DFT results

RPBE gives a (1 1 1)-oriented ThOs2B2 surface (space group Fddd) (remark: on (111), nearest to B and Th) a barrier to splitting gaseous N2 in RPBE of 0.69 eV.
PBE barriers and bonds in kinetic Monte Carlo predicts that Cu on Rh(100), at 350 K and 0.001 ML/s has a log10 of the islands per cm² of 11.96 and a seed left bare at 1 ML of 9.05 %.
r2SCAN predicts that half-Heusler MnPtSb has a volume of 20.0 Å³ per atom. Measurements on it find a volume of 19.96 Å³/atom (diffraction).
r2SCAN+rVV10 gives the (100) surface of half-Heusler TiRhSb (space group F-43m) a surface energy of 2.06 J/m².
r2SCAN predicts that cesium sodium lanthanum bromide (space group I4/m) has a volume of 38.7 Å³ per atom.
r2SCAN gives Ra3W2O9 (space group P63/mmc) a calculated least direct gap of 3.86 eV.
r2SCAN+rVV10 predicts that a (2 1 -3)-oriented LiTlCl4 surface (space group P21/c) has a surface energy of 0.25 J/m².
r2SCAN gives a (1 1 2)-oriented CeIr2Be2 surface (space group I4/mmm) a surface energy of 1.38 J/m².
HSE06 predicts that Cu2ZrBr6 (space group R-3) has a calculated band gap of 2.55 eV.
rev-vdW-DF2 gives K2CuTeCl2 (space group P4/nmm) a density of 3.14 g/cm³, an energy above competing phases of 92 meV/atom and a states at Fermi level of 0.34 per eV per atom.
r2SCAN gives TbCoSn2 (space group Cmcm) a density of 8.63 g/cm³, an energy above competing phases of 123 meV/atom and a states at Fermi level of 0.46 per eV per atom.
HSE06 gives BiCdSbO6 (space group P312) a calculated least direct gap of 2.50 eV.
the learned potential PET-MAD, at its own relaxed structure and not DFT's gives CaPt (space group Pm-3m) a volume in a learned potential, at its own relaxed structure of 20.71 Å³ per atom, a formation energy in a learned potential, at its own relaxed structures of -0.923 eV per atom and an energy above rivals in a learned potential, at its own relaxed structures of 39 meV per atom.
r2SCAN predicts that EuNbF6 (space group R-3m) has a volume of 20.9 Å³ per atom.
r2SCAN gives the (112) surface of Pt2CuGa (space group P4/mmm) a surface energy of 1.70 J/m².
r2SCAN predicts that Ti4B8H (space group Fmm2) (spin polarisation off) has a volume of 8.0 Å³ per atom.